Computed values

When ordered Sn0.25Ge0.25Si0.5O2 (#35) is calculated with DFT (PBEsol), the lattice constant a is 6.139 Å, the lattice constant b is 6.275 Å, the lattice constant c is 5.773 Å, the density is 5.607 g/cm³ and the mean distance to the nearest neighbour is 1.819 Å.
We ran DFT (PBEsol) on MnCuO2 (#2) ((001) plane strained biaxially by +4.5%) and found that its lattice constant a is 2.973 Å, its lattice constant b is 3.223 Å, its lattice constant c is 5.738 Å, its density is 5.253 g/cm³, its mean distance to the nearest neighbour is 1.843 Å and its shortest distance from Mn to its first shell of neighbours is 1.931 Å. Experimentally, MnCuO2 (P-1) has a = 2.88 Å (2 K, neutron powder diffraction, on the paper's own axes). Experimentally, unstrained MnCuO2 (crednerite, C2/m) has a density of 5.46 g/cm³ (calculated from X-ray cell).
We ran rev-vdW-DF2 on Sn5MgO6 (#99) ((001) plane strained biaxially by +3%) and found that its lattice constant a is 3.981 Å, its lattice constant c is 13.89 Å, its density is 5.384 g/cm³, its mean distance to the nearest neighbour is 2.212 Å, its shortest distance from O to its first shell of neighbours is 2.020 Å and its longest distance from O to its first shell of neighbours is 2.292 Å.
When Ta2CuAgO6 (#155) (uniaxially strained by -1% along [0001]) is calculated with DFT (PBEsol), the lattice constant a is 5.333 Å, the lattice constant c is 13.92 Å, the density is 9.146 g/cm³, the mean distance to the nearest neighbour is 2.025 Å, the shortest distance from Ag to its first shell of neighbours is 2.262 Å and the longest distance from Ag to its first shell of neighbours is 2.262 Å.
We ran rev-vdW-DF2 on MoO3 (#63) (uniaxially strained by -2.4% along [001]) and found that its lattice constant a is 3.777 Å, its lattice constant b is 14.78 Å, its lattice constant c is 3.658 Å, its density is 4.682 g/cm³, its mean distance to the nearest neighbour is 1.797 Å and its shortest distance from Mo to its first shell of neighbours is 1.679 Å. Experimentally, unstrained MoO3 (Pnma) has a density of 4.696 g/cm³ (299 K).
When TcOsO6 (#123) (uniaxially strained by +1.5% along [001]) is calculated with DFT (PBEsol), the lattice constant a is 5.270 Å, the lattice constant c is 3.782 Å, the density is 6.072 g/cm³, the mean distance to the nearest neighbour is 1.870 Å, the shortest distance from Tc to its first shell of neighbours is 1.865 Å and the longest distance from Tc to its first shell of neighbours is 1.891 Å.
When beta-Y2Si2O7 (uniaxially strained by +1.6% along [001]) is calculated with DFT (PBE), the lattice constant a is 6.889 Å, the lattice constant b is 9.005 Å, the lattice constant c is 4.858 Å, the density is 3.899 g/cm³, the mean distance to the nearest neighbour is 1.757 Å and the shortest distance from O to its first shell of neighbours is 1.642 Å. In experiments on Y2Si2O7 (C2/m), a = 6.875, b = 8.97, c = 4.721 Å (powder diffraction, on the paper's own axes). In experiments on unstrained Y2Si2O7 (β, C2/m), the density is 4.02 g/cm³ (theoretical (X-ray) density).
When Fe3Si (Fm-3m) is calculated with DFT (PBE), the lattice constant a is 5.602 Å, the density is 7.392 g/cm³ and the mean distance to the nearest neighbour is 2.426 Å. When it is measured, a = 5.65 Å (D0_3, powder XRD) and the density is 7.25 g/cm³ (D0_3, from lattice parameters).
We ran DFT (PBE) on omega-Ti and found that its lattice constant a is 4.573 Å, its lattice constant c is 2.827 Å, its density is 4.659 g/cm³, its mean distance to the nearest neighbour is 2.702 Å, its shortest distance from Ti to its first shell of neighbours is 2.640 Å and its longest distance from Ti to its first shell of neighbours is 2.995 Å. As measured, it has a = 4.625, c = 2.813 Å (ω, hP2, metastable, decompressed). As measured, Ti (α, hexagonal close-packed, P63/mmc) has a density of 4.51 g/cm³ (298 K).
We ran DFT (PBEsol) on PbSrRu2O6 (Fm-3m) (at 3 GPa) and found that its lattice constant a is 7.809 Å, its density is 8.270 g/cm³, its mean distance to the nearest neighbour is 2.114 Å, its shortest distance from Pb to its first shell of neighbours is 2.761 Å, its longest distance from Pb to its first shell of neighbours is 2.761 Å and its change in volume is -1.482 %.
When Co3Rh3W2 (#38) (uniaxially strained by +3% along [001]) is calculated with DFT (PBEsol), the lattice constant a is 4.174 Å, the lattice constant b is 5.256 Å, the lattice constant c is 9.359 Å, the density is 13.80 g/cm³, the mean distance to the nearest neighbour is 2.571 Å and the shortest distance from Co to its first shell of neighbours is 2.550 Å.
We ran PBE+D3(BJ) on Bi4AsTe4Cl (#12) ((100) plane strained biaxially by -2%) and found that its lattice constant a is 20.14 Å, its lattice constant b is 4.206 Å, its lattice constant c is 7.306 Å, its density is 7.867 g/cm³, its mean distance to the nearest neighbour is 3.016 Å and its shortest distance from As to its first shell of neighbours is 3.005 Å.
When ordered CaW0.5Mo0.5O4 (#5) ((010) plane strained biaxially by +0.5%) is calculated with DFT (PBE), the lattice constant a is 11.50 Å, the lattice constant b is 6.513 Å, the lattice constant c is 4.996 Å, the density is 4.721 g/cm³, the mean distance to the nearest neighbour is 1.913 Å and the shortest distance from O to its first shell of neighbours is 1.760 Å.
When GeO2 (C2/c) is calculated with DFT (PBEsol), the lattice constant a is 9.161 Å, the lattice constant b is 4.954 Å, the lattice constant c is 9.038 Å, the density is 3.709 g/cm³, the mean distance to the nearest neighbour is 1.737 Å and the β of the conventional cell is 114.0 °. Measurements on GeO2 (tetragonal, P42/mnm) find a density of 6.3 g/cm³.
When ordered MoS0.25Se1.75 (#156) is calculated with PBE+D3(BJ), the lattice constant a is 3.259 Å, the lattice constant c is 25.26 Å, the density is 6.925 g/cm³, the mean distance to the nearest neighbour is 2.505 Å, the shortest distance from Se to its first shell of neighbours is 2.522 Å and the longest distance from Se to its first shell of neighbours is 2.531 Å.
When Ru2Ba2N3F3 (#42) (uniaxially strained by -0.8% along [100]) is calculated with DFT (PBE), the lattice constant a is 7.694 Å, the lattice constant b is 14.00 Å, the lattice constant c is 7.257 Å, the density is 4.894 g/cm³, the mean distance to the nearest neighbour is 2.230 Å and the shortest distance from Ru to its first shell of neighbours is 1.741 Å.
We ran DFT (PBE) on ordered Cd0.25Zn0.75O (#115) and found that its lattice constant a is 3.346 Å, its lattice constant c is 9.604 Å, its density is 5.754 g/cm³ and its mean distance to the nearest neighbour is 2.036 Å.
We ran DFT-LDA on GeSi2C2Sn (P3m1) and found that its lattice constant a is 3.462 Å, its lattice constant c is 8.672 Å, its density is 5.008 g/cm³ and its mean distance to the nearest neighbour is 1.976 Å.
We ran DFT (PBEsol) on Cu3Ni (#139) and found that its lattice constant a is 3.560 Å, its lattice constant c is 6.973 Å, its density is 9.367 g/cm³ and its mean distance to the nearest neighbour is 2.492 Å.
We ran r2SCAN meta-GGA on ScYN2 (R-3m) and found that its lattice constant a is 3.330 Å, its lattice constant c is 32.61 Å, its density is 5.149 g/cm³ and its mean distance to the nearest neighbour is 2.343 Å.
When ordered Hf0.25Zr0.75 (#194) is calculated with DFT (PBEsol), the lattice constant a is 6.354 Å, the lattice constant c is 5.090 Å, the density is 8.438 g/cm³, the mean distance to the nearest neighbour is 3.134 Å, the shortest distance from Zr to its first shell of neighbours is 3.134 Å and the longest distance from Zr to its first shell of neighbours is 3.187 Å.
We ran DFT (PBEsol) on WMo2Pt6 (C2/m) (-1.6% uniaxial strain along [001]) and found that its lattice constant a is 9.168 Å, its lattice constant b is 2.763 Å, its lattice constant c is 11.23 Å, its density is 19.30 g/cm³, its mean distance to the nearest neighbour is 2.701 Å and its shortest distance from Pt to its first shell of neighbours is 2.688 Å.
When Ba3ZrTi2O9 (P4/mmm) is calculated with r2SCAN meta-GGA, the lattice constant a is 4.084 Å, the lattice constant c is 12.15 Å, the density is 6.085 g/cm³, the mean distance to the nearest neighbour is 2.171 Å, the shortest distance from Zr to its first shell of neighbours is 2.042 Å and the longest distance from Zr to its first shell of neighbours is 2.152 Å.
When PbSiC2 (#156) is calculated with DFT (PBEsol), the lattice constant a is 3.388 Å, the lattice constant c is 11.27 Å, the density is 7.689 g/cm³ and the mean distance to the nearest neighbour is 2.001 Å.
When Ti6SiSb (#187) (at p = 7.5 GPa) is calculated with r2SCAN meta-GGA, the lattice constant a is 5.658 Å, the lattice constant c is 4.558 Å, the density is 5.744 g/cm³, the mean distance to the nearest neighbour is 2.787 Å and the mean distance from the Si site to its 12 nearest neighbours is 2.806 Å.
When ordered Sc0.25Al0.25Ga0.5N (#160) ((0001) plane strained biaxially by +0.8%) is calculated with DFT (PBE), the lattice constant a is 3.068 Å, the lattice constant c is 29.51 Å, the density is 5.539 g/cm³, the mean distance to the nearest neighbour is 2.136 Å, the shortest distance from Al to its first shell of neighbours is 2.101 Å and the longest distance from Al to its first shell of neighbours is 2.107 Å.
When ordered W0.375Mo0.625 (#5) ((001) plane strained biaxially by +2.4%) is calculated with r2SCAN meta-GGA, the lattice constant a is 5.603 Å, the lattice constant b is 18.30 Å, the lattice constant c is 2.698 Å, the density is 13.19 g/cm³, the mean distance to the nearest neighbour is 2.698 Å and the shortest distance from W to its first shell of neighbours is 2.698 Å.
We ran r²SCAN+D3(BJ) on TaIrTe4 (Pmn21) (+1% biaxial strain in the (001) plane) and found that its lattice constant a is 3.821 Å, its lattice constant b is 12.68 Å, its lattice constant c is 13.19 Å, its density is 9.189 g/cm³, its mean distance to the nearest neighbour is 2.690 Å and its shortest distance from Te to its first shell of neighbours is 2.641 Å. Measurements on TaIrTe4 (Pmn21) find a = 3.8, b = 12.47, c = 13.24 Å (single crystal, single-crystal X-ray diffraction, on the paper's own axes).
When Ti2PbBaO6 (#123) ((110) plane strained biaxially by -1%) is calculated with DFT (PBE), the lattice constant a is 3.993 Å, the lattice constant c is 7.906 Å, the density is 7.066 g/cm³, the mean distance to the nearest neighbour is 2.142 Å, the shortest distance from Ti to its first shell of neighbours is 1.948 Å and the longest distance from Ti to its first shell of neighbours is 2.005 Å.
When Al2Ga (#164) is calculated with DFT (PBEsol), the lattice constant a is 2.858 Å, the lattice constant c is 7.002 Å, the density is 4.146 g/cm³ and the mean distance to the nearest neighbour is 2.848 Å.
When VTi2Na2O7 (#11) is calculated with PBE+U, the lattice constant a is 8.527 Å, the lattice constant b is 3.839 Å, the lattice constant c is 9.258 Å and the β of the conventional cell is 100.5 °.
When Cs3PBr6 (#225) is calculated with DFT (PBE), the lattice constant a is 11.99 Å, the density is 3.504 g/cm³ and the mean distance to the nearest neighbour is 3.007 Å.